| crystal | space group | system | method | remark | result | lab value |
|---|---|---|---|---|---|---|
| CaPtGa | Pnma | - | PBEsol | - | ΔH$_f$ -0.91 eV per atom | - |
| ThAs | Pm-3m | - | r2SCAN | - | calculated energy band gap 0.00 eV | - |
| Mo5Se7Te3 | Cm | sheet, 1 layer | HSE06@PBE | doubtful | electron affinity (EA) 3.59 eV | - |
| NaAgO(110) surface | F-43m | thickness t = 3.9 Å | PBE | doubtful: it includes the strain energy of another functional's geometry | surface energy 0.23 J/m^2 | - |
| BN | P-6m2 | 2D sheet, 1-layer slab | optB88-vdW | - | calculated direct gap E$_g$,dir 4.770 eV | BN (hexagonal (h-BN), P63/mmc): smallest direct gap 6.45 eV (film, doped, 300 K, photocurrent excitation spectroscopy) |
| Ge$_2$Sb$_2$Te$_5$(010) surface | Cm | thickness t = 6.1 Å | HSE06 | - | calculated energy band gap 0.98 eV | bulk Ge2Sb2Te5 (alloy, P-3m1): optical gap 0.5 eV (optical absorption edge) |
| Fe$_5$Co$_2$ | C2/m | - | PET-OMat-S (machine-learned potential) | - | ΔH$_f$ -0.01 eV per atom | - |
| InAl4P3As2 | Cm | (010) surface, 6.0 Å film | PBE+D3(BJ) | - | electron affinity (EA) 4.93 eV | - |
| Sb$_2$SeTe$_2$ | R3m | 2D sheet, 1-layer slab | r2SCAN+D3(BJ) | doubtful | VBM depth below vacuum 5.02 eV | - |
| orthorhombic perovskite SrZrO$_3$(001) surface | Pnma | thickness t = 5.8 Å | RPBE | - | VBM depth below vacuum 4.86 eV | - |
| ZnCd$_3$Te$_4$ | P-43m | neutral H interstitial, 32-atom supercell, referenced to the pure elements | PET-OMAD-S (machine-learned potential) | - | energy of formation 1.21 eV | - |
| Zr$_2$SnSiO$_8$ | I-4m2 | - | rigid-ion Morse (force field) | - | lowest optical phonon frequency at Γ (imaginary shown as negative) -79.86 cm⁻¹ | - |
| Mg$_2$SnO$_4$(100) surface | Pbam | thickness t = 10.4 Å | PBE | - | electron affinity (EA) 4.77 eV | - |
| NbWO$_4$(100) surface | Cmmm | thickness t = 6.9 Å | LDA | - | mean nearest-neighbor separation 1.932 Å; film thickness measured between the outermost atomic centers 6.842 Å; minimum distance between any two atoms 1.859 Å | - |
| LaNiBN | P4/nmm | - | PBE | - | ΔH$_f$ -0.96 eV per atom | - |
| MgCu$_3$S$_2$Se$_2$ | P3m1 | Ag on the Mg site, 1 out of 4 | r2SCAN+SOC | doubtful: it includes the strain energy of another functional's geometry | energy of substitution 3.38 eV | - |